Computed values

SevenNet-0+D3(BJ) (machine-learned potential) run on rhombohedral Ba2BiTaO6 finished: V/N = 16.0 Å3/atom
PBEsol run on Li2HfF6 (P-31m) finished: V/N = 10.9 Å3/atom [lab value: volume 11.06 Å³/atom (293 K, diffraction)]
PBE run on K2TaNbO6 (P4mm), -2% (001) biaxial strain finished: V/N = 13.3 Å3/atom
WC run on rock-salt ScS, -1% (001) biaxial strain finished: V/N = 16.9 Å3/atom [lab value: unstrained ScS (Fm-3m): volume 17.23 Å³/atom (diffraction)]
SevenNet-l3i5 (machine-learned potential) run on CaCdZnO3 (P3m1), -1.5% biaxial strain in the (0001) plane finished: V/N = 15.6 Å3/atom
EAM (force field) run on Fe5CoNi4 (C2/m) finished: V/N = 11.3 Å3/atom
PBE+D3(BJ) run on SnO2 (P3_221) finished: V/N = 16.3 Å3/atom [lab value: SnO2 (P42/mnm): volume 11.92 Å³/atom (diffraction)]
PET-MAD-S 1.6 (machine-learned potential) run on B2 CoGa, -1.5% (001) biaxial strain finished: V/N = 11.3 Å3/atom [lab value: unstrained CoGa (Pm-3m): volume 11.92 Å³/atom (diffraction)]
PBEsol run on WMo5 (P4/mmm), -2.4% uniaxial strain along [001] finished: V/N = 15.2 Å3/atom
PBEsol run on Cd4S2SeTe (Pmmm) finished: V/N = 22.4 Å3/atom
PBEsol run on Au2Ag3In3 (Pmm2) finished: V/N = 18.7 Å3/atom
PBEsol run on HfTaSi3Ge (Cm) finished: V/N = 15.6 Å3/atom